Calculated properties

LaPd3Se4 in Pm-3n, biaxial ε∥ = +1.5%, (110) plane; GGA-PBE; energy relative to the unstrained cell: 3.236 meV/atom; mean in-plane stress, positive in tension: 1.531 GPa
AuIn2Sn2Sb in R3m; PET-MAD-S 1.6 (machine-learned potential) (remark: without LO-TO splitting); top optical phonon: 135 cm⁻¹
CdBeSSe in P3m1; GW (G0W0 from PBE); theoretical smallest direct gap: 1.951 eV
ordered Ge1.5Si1.5N4 in R3; PW91 (remark: doubtful: it includes the strain energy of another functional's geometry); energy of formation: -0.49 eV per atom
Ge3Si in P3m1, +4.5% shear strain between [0001] and [11-20]; PET-OMat-S (machine-learned potential); energy relative to the unstrained cell: 5.775 meV/atom; shear stress: 1.813 GPa
α-AlPO4, at 5 GPa; GGA-PBE; mean electron mass: 0.49 electron masses
InNbS4 in P-6m2, uniaxial [11-20] strain of +3%; optB88-vdW; density of states within about 0.2 eV of the Fermi level: 1.063 states/eV per atom; energy relative to the unstrained cell: 3.615 meV/atom; uniaxial stress, positive in tension: 1.914 GPa
NbTiN in Pmn21; GGA-PBE; density of states within about 0.2 eV of the Fermi level: 0.414 states/eV per atom
trigonal Te in P3121, +0.5% biaxial strain in the (10-10) plane; PBE+D3(BJ) (remark: without LO-TO splitting); top optical phonon: 126 cm⁻¹ [observed: unstrained Te (P3221): highest zone-centre phonon = 142 cm⁻¹ (Raman)]
Pb2ZrTiO6 in Pmm2; MACE-MPA-0+D3(BJ) (machine-learned potential); lowest optical phonon at the zone centre (negative if imaginary): 18.22 cm⁻¹
Sr2TiSnO6 in P4/mmm; GGA-PBEsol; volume: 12.6 Å³ per atom
ScTaC2 in Fd-3m; GGA-PBEsol; density of states within about 0.4 eV of the Fermi level: 0.159 states/eV per atom; shear modulus (Hill average): 184.8 GPa; Young's modulus (Hill average): 444.2 GPa; energy relative to the R-3m order: 0.111 meV/atom
TiW3Si8 in Immm; GGA-PBE; volume: 13.8 Å³ per atom
TiW2Se6 in R-3; PET-MAD-S 1.6 (machine-learned potential) (remark: doubtful: it includes the strain energy of another functional's geometry); energy of formation: -0.66 eV per atom
Y5Si3Ge in P63/mcm; revPBE (remark: doubtful: it includes the strain energy of another functional's geometry); energy of formation: -0.68 eV per atom
ordered PtGe0.25Si0.75 in Pm; MACE-MPA-0 (machine-learned potential) (remark: without LO-TO splitting); top optical phonon: 364 cm⁻¹
Bi2Te3 in R-3m, biaxial ε∥ = -0.75%, (0001) plane; PET-OMat-S+D3(BJ) (machine-learned potential); energy relative to the unstrained cell: 0.532 meV/atom; mean in-plane stress, positive in tension: -0.347 GPa
hübnerite (MnWO4), AFM, alternating (001) planes; GGA-PBEsol; largest spin moment on one atom: 4.235 μB; energy relative to the ferromagnetic start: -56.56 meV per Mn atom [observed: MnWO4 (P2/c): ordered moment = 4.6 μB (for Mn, at a low temperature, by neutron powder diffraction, on a polycrystal)]
CaLa2VO6 in R-3; PBE+U; theoretical gap between filled and empty bands at the mesh's k-points, which can be wider than the band gap (0 if under 0.1 eV): 1.79 eV
ordered YGa0.5In0.5N2 in I-4m2; AM05; mean electron mass: 0.20 electron masses
TlBi2 in P6/mmm; revTPSS; volume: 30.8 Å³ per atom
Cs2AgSbI6 in P4/mmm, at 2 GPa; GGA-PBE; lattice constant a: 5.911 Å; lattice constant c: 11.76 Å; density: 5.079 g/cm³; mean distance to the nearest neighbour: 3.148 Å; shortest distance from Sb to its first shell of neighbours: 2.951 Å; longest distance from Sb to its first shell of neighbours: 2.955 Å
SbBN2 in P-3m1; rev-vdW-DF2; energy of formation: 0.39 eV per atom
ZnSnO3 in R32; GGA-PBEsol; lowest optical phonon at the zone centre (negative if imaginary): 95.06 cm⁻¹
Ag2In2Si in Cm, at 16 GPa; GGA-PBEsol; lattice constant a: 9.232 Å; lattice constant b: 3.989 Å; lattice constant c: 6.482 Å; density: 9.402 g/cm³; mean distance to the nearest neighbour: 2.783 Å; shortest distance from In to its first shell of neighbours: 2.797 Å
orthorhombic CaCl2 in Pnnm, biaxial ε∥ = +1%, (100) plane; MACE-MPA-0 (machine-learned potential) (remark: doubtful); energy relative to the unstrained cell: 0.794 meV/atom; mean in-plane stress, positive in tension: 0.379 GPa
O3-NaRhO2 in R-3m, under biaxial strain of +3% in the (0001) plane, other dimensions fixed; DFT-LDA; theoretical band gap: 0.89 eV [observed: unstrained NaRhO2 (R-3m): band gap = 1.8 eV (298 K, UV-vis diffuse reflectance)]
MgGeO3 in C2/m, +1.5% uniaxial strain along [100]; WC; theoretical band gap: 2.54 eV [observed: unstrained MgGeO3 (Pbca): optical gap = 5.68 eV (polycrystal, 295 K, diffuse reflectance)]
Mg2CdZn3O6 in P3m1, biaxial ε∥ = +3%, (0001) plane; HSE06@PBE; theoretical band gap: 1.95 eV
zincblende GaP in F-43m; GW (G0W0 from PBE); theoretical band gap: 2.07 eV [observed: band gap = 2.26 eV (approximate)]
CdTiH3F3 in Pmmm, uniaxial [010] strain of -2.4%; SevenNet-0 (machine-learned potential); volume: 17.5 Å³ per atom
Ga6TeSe2S3, atomically thin sheet, uniaxial ε = -1.6% along the shortest lattice translation; optB88-vdW (remark: doubtful); ionization potential: 5.93 eV